Simulation summary

With vdW-DF, we obtain for Al1 Ga1 Se4 Zn1 [Imma] a mean atomic volume of 24.2 Å³/atom.

Calculations on Y2CuAl3 [Cm] with DFT (r2SCAN) yield a mean atomic volume of 20.3 Å³/atom.

Calculations on Ba5 Zn6 [P-6m2] with PET-OMat-S (machine-learned potential) yield a mean atomic volume of 32.1 Å³/atom.

With DFT-PBEsol, we obtain for Pd3 Zr1 [I4/mmm] a mean atomic volume of 15.8 Å³/atom. In experiments on Pd3 Zr1 (P63/mmc), the volume is 15.74 Å³/atom (diffraction).

Calculations on K1 Ni2 P2 Sb2 [Immm] with MACE-MPA-0 (machine-learned potential) yield a mean atomic volume of 23.0 Å³/atom.

With DFT (r2SCAN), we obtain for Fe6Ga [R-3m] a mean atomic volume of 11.9 Å³/atom.

Calculations on V8Pd [I4/mmm] with DFT-PBEsol yield a mean atomic volume of 13.1 Å³/atom.

With PET-MAD-S 1.6 (machine-learned potential), we obtain for La2 S1 Te2 [Cmc21] a mean atomic volume of 33.8 Å³/atom.

With PET-OMat-S (machine-learned potential), we obtain for NiB (nickel monoboride) [Pnma] a mean atomic volume of 8.0 Å³/atom. In experiments on NiB (Cmcm), the volume is 8.02 Å³/atom (diffraction).

Calculations on Al2 Pd1 Pt8 [C2/m] with PET-MAD-S 1.6 (machine-learned potential) yield a mean atomic volume of 15.0 Å³/atom.

With hybrid DFT (HSE06), we obtain for Ba3 H10 Rh2 Sr1 [Pmm2] a mean atomic volume of 15.6 Å³/atom.

With DFT-PBEsol, we obtain for MnReFe4Al6 [C2/m] a mean atomic volume of 12.3 Å³/atom.

With MACE-MPA-0 (machine-learned potential), we obtain for Ga1 In1 Te1 [P3m1] a mean atomic volume of 28.2 Å³/atom.

Calculations on As3 P1 Pt2 Rb8 [Cm] with DFT (r2SCAN) yield a mean atomic volume of 39.6 Å³/atom.

With PET-MAD-S 1.6 (machine-learned potential), we obtain for Ir1 Pb1 Sn3 [Aem2] a mean atomic volume of 24.2 Å³/atom.

With DFT-PBEsol, we obtain for MnGe (manganese monogermanide) [P213] a mean atomic volume of 12.8 Å³/atom.